Hg2Zn6SeSTe6 (Cm) | DFT (r2SCAN) | average electron effective mass 0.08 m_0
intermetallic MnPtCu2 (P4/mmm, #123), at p = 5 GPa | HISS | total magnetic moment per atom 1.19 μB/atom
PtCo3Al (Imm2), on the lattice of PtCu3Al | DFT (r2SCAN) | bulk elastic modulus 164 GPa
ZrNiGeAs (P4/nmm, #129) | DFT (LDA) | total magnetic moment per atom 0.00 μB/atom
V7Ni (I4/mmm) | DFT (LDA) | mean density of states in a window of roughly ±0.2 eV centred on EF 0.981 states/eV per atom
yttrium scandium iron oxide Y5ScFe2O2 (Amm2, #38) | HISS | maximum spin magnetic moment on a single atom 2.752 μ_B
Ga4SeS3 (C2/m, #12), C2/m chemical order, 44% hetero-pairs | r2SCAN+D3(BJ) | energy relative to the ordered Cm structure -1.225 meV per atom
MgB12 (magnesium dodecaboride), sheet | DFT (LDA) | calculated Eg 0.00 eV
MnTe2 (manganese ditelluride) (Pnnm, #58) | DFT (r2SCAN) | mean density of states in a window of roughly ±0.2 eV centred on EF 0.376 states/eV per atom | maximum spin magnetic moment on a single atom 2.692 μ_B; vs measured: MnTe2 (cubic, Pa-3): ordered moment 5 μB (for Mn, 4.2 K)
barium strontium platinum oxide BaSrPt2O6 (P3m1, #156) | MS2 | hole eff. mass (directional harmonic avg.) 2.366 m_0
magnesium zinc chloride MgZn2Cl6 (C2/m, #12), under biaxial strain of -1.5% in the (001) plane | hybrid DFT (HSE06) | average electron effective mass 0.41 m_0
kesterite Cu2CdSnSe4 (I-4) | DFT (PBEsol) | calculated Eg 0.00 eV; vs measured: Cu2CdSnSe4 (I-42m): band gap 0.9 eV
NbSn2S3Se3 (R3), at 4 GPa | r2SCAN+rVV10 (remark: doubtful: the average over energy may be far from the value at the Fermi level itself, and can even change the other way) | mean density of states in a window of roughly ±0.2 eV centred on EF 0.222 states/eV per atom
InGe3O6H3 (R3m, #160) | mBJ | calculated Eg 3.03 eV
Al3InSb2As2 (R3m, #160), under biaxial strain of -2.25% in the (0001) plane | hybrid DFT (HSE06) | out-of-plane strain ε⊥ for the (0001) orientation 1.212 %
lead zinc selenide Pb5ZnSe6 (C2/m, #12), +3% [001] uniaxial strain | HSE12 | calculated Eg 1.19 eV
intermetallic PtIrNi2Al4 (Amm2, #38) | DFT (PBEsol) | formation energy -0.80 eV/atom
In6WO12 (R-3), -0.75% biaxial strain in the (11-20) plane | hybrid DFT (HSE06) | lattice parameter along the a axis 9.482 Å | unit cell dimension c 8.882 Å | density 7.611 g/cm3 | ⟨dNN⟩ 2.015 Å | shortest In–X distance (X in the first shell) 2.067 Å | distance from In to its farthest first-shell neighbor 2.304 Å; vs measured: unstrained In6WO12 (R-3): a = 9.472, c = 8.939 Å (diffraction)
Ru2NiGeSi2 (P4/mmm) | DFT (PBEsol) | lowest q = 0 optical phonon frequency ν_opt (minus sign if imaginary) 104.5 cm^-1
K3TeO3F3 (R3, #146), under biaxial strain of -3% in the (0001) plane | hybrid DFT (HSE06) | average electron effective mass 0.68 m_0
hexagonal vanadium disilicide | hybrid DFT (HSE06) | mean density of states in a window of roughly ±0.2 eV centred on EF 0.316 states/eV per atom
LiBi (P4/mmm) | TPSS | calculated Eg 0.00 eV; vs measured: band gap 0 eV (a metal, no gap)
C11H12FIN4O3 (P1, #1) | r2SCAN+D3(BJ) | atomic volume 9.9 Å³ per atom; vs measured: volume 10.30 Å³/atom (293 K, diffraction)
calcium palladium gallium germanide Ca3PdGa3Ge2 (P-62m, #189), under biaxial strain of +3% in the (0001) plane | v2-sregTM | mean density of states in a window of roughly ±0.2 eV centred on EF 0.297 states/eV per atom
Y2C electride (R-3m) | DFT (PBEsol) | atomic volume 22.3 Å³ per atom; vs measured: volume 22.71 Å³/atom (diffraction)
SnZnSSe (P6_3mc, #186), +1% (0001) biaxial strain, out-of-plane dimension fixed | rev-vdW-DF2 | average electron effective mass 0.43 m_0
europium rhodium germanide EuRhGe3 (I4mm, #107) | DFT (PBEsol) | atomic volume 19.0 Å³ per atom
CdMn2O4 (cadmium manganite) (Imma, #74) | PET-OMat-S (machine-learned potential) | polycrystalline shear modulus in the Voigt-Reuss-Hill approximation 38.28 GPa | isotropic Young's modulus in the Voigt–Reuss–Hill (VRH) scheme 103.5 GPa | Poisson's ratio νH in the Hill approximation 0.352 | aggregate compressional wave velocity VP 5.564 km s⁻¹ | shear sound speed (polycrystalline) 2.662 km s⁻¹ | Debye temperature derived from elastic moduli 383.3 K
intermetallic Y2Ru3Cu (R-3m, #166), under biaxial strain of +3.6% in the (0001) plane | PET-MAD-S 1.6 (machine-learned potential) | atomic volume 18.2 Å³ per atom
Hg2SiSe4 (I-42m, #121) | DFT (r2SCAN) | formation energy -0.36 eV/atom
intermetallic NbRuFeIn (F-43m, #216), under biaxial strain of +1.5% in the (001) plane | DFT (r2SCAN) (remark: doubtful: the gap is so narrow that the bands may be crossed or inverted) | calculated Eg 0.06 eV
intermetallic Ni3Sn4 (C2/m, #12), -3.6% [100] uniaxial strain | SG4 | calculated Eg 0.00 eV; vs measured: unstrained Ni3Sn4 (C2/m): band gap 0 eV (metallic, no gap)